First-principles data

Cs2CdGe3Se8 (space group P212121) by PBE -> lattice constant a 7.891 Å, lattice constant b 13.866 Å, lattice constant c 18.115 Å [expt.: a = 7.705, b = 12.682, c = 17.821 Å (293 K, diffraction, on the paper's own axes)]
antifluorite Li2Te by revPBE+D3 -> computed least direct gap 3.72 eV